Computed values

DFT (LDA) predicts that cubic BaZrO3 (space group Pm-3m) has a calculated smallest direct gap of 3.326 eV. Experiment gives BaZrO3 (Pm-3m) a smallest direct gap of 4.86 eV (cubic perovskite, UV-visible transmittance).
DFT-PBEsol gives Hf₂PdAu (space group #225) (remark: without LO-TO splitting) a highest zone-center phonon frequency of 123 cm-1.
hybrid DFT (HSE06) gives CdSn4SeTe4 (space group I4mm) a volume of 30.4 Å³/atom.
DFT-PBEsol predicts that Zr₄PbGe (space group #74) (remark: without LO-TO splitting) has a highest zone-center phonon frequency of 246 cm-1.
DFT-PBEsol gives hexagonal Pd₂Ge (space group #189) (biaxially strained by -2% in the (0001) plane) a lowest optical phonon at the zone centre (negative if imaginary) of 62.60 cm⁻¹.
TPSSh gives SrNbNO2 (space group P4mm) a calculated band gap of 2.64 eV. In experiments on SrNbNO2 (alloy, I4/mcm), the band gap is 1.9 eV (optical absorption edge).
DFT (r2SCAN) predicts that Sr₂AgAl (space group #5) has a volume of 32.9 Å³/atom.
DFT (r2SCAN) gives BaAg₂ (space group #191) a volume of 29.8 Å³/atom. Experiment gives BaAg2 (Imma) a volume of 27.99 Å³/atom (293 K, diffraction).
DFT-PBEsol gives AgCuTl₂S₄ (space group #121) (remark: without LO-TO splitting) a highest zone-center phonon frequency of 290 cm-1.
hybrid DFT (HSE06) gives MoAl2 (space group Cmmm) a lowest optical phonon at the zone centre (negative if imaginary) of 149.8 cm⁻¹.
PBEsol+DMFT predicts that CuPdAs (space group #129) (fixed RhPdAs cell) has a calculated band gap of 0.00 eV.
DFT-PBEsol predicts that V₃PdN (space group #221) has a bulk modulus of 253 GPa.